PBEsol gives KInS [P2_1/m, #11] ((001) biaxial strain, ε = +1%) a lowest optical-branch frequency at the BZ center (negative for an imaginary mode) of 50.97 cm⁻¹. PET-OMat-S (machine-learned potential) gives ScZrN [P-6m2] a lowest optical-branch frequency at the BZ center (negative for an imaginary mode) of 44.74 cm⁻¹. HSE06 predicts that Ni4MnGe3 [Im-3m, #229] (remark: not the ground state) has a lowest optical-branch frequency at the BZ center (negative for an imaginary mode) of 61.05 cm⁻¹. r²SCAN gives Nb6Cu3Ag [Amm2] (-2.25% biaxial strain in the (010) plane, other dimensions held) a lowest optical-branch frequency at the BZ center (negative for an imaginary mode) of 54.62 cm⁻¹. HSE06 gives Mg2C [Fm-3m] (+3% biaxial strain in the (001) plane) a lowest optical-branch frequency at the BZ center (negative for an imaginary mode) of 341.7 cm⁻¹. When LaScO3 (Pnma) is measured, the refractive index is 2.15 (film, ellipsometry at 400 nm). r²SCAN predicts that orthorhombic LaScO3 [Pnma] (+0.8% biaxial strain in the (001) plane) has a lowest optical-branch frequency at the BZ center (negative for an imaginary mode) of 91.12 cm⁻¹, an average electronic part of the relative permittivity of 4.620 and a zero-frequency electronic refractive index (directional average) of 2.149. PBEsol predicts that magnesium boronitride [P4/mmm, #123] ((001) biaxial strain, ε∥ = +3%, ε⊥ = 0) has a lowest optical-branch frequency at the BZ center (negative for an imaginary mode) of 146.2 cm⁻¹. LDA gives Sn2SiGeO8 [I-4m2, #119] a lowest optical-branch frequency at the BZ center (negative for an imaginary mode) of 47.00 cm⁻¹.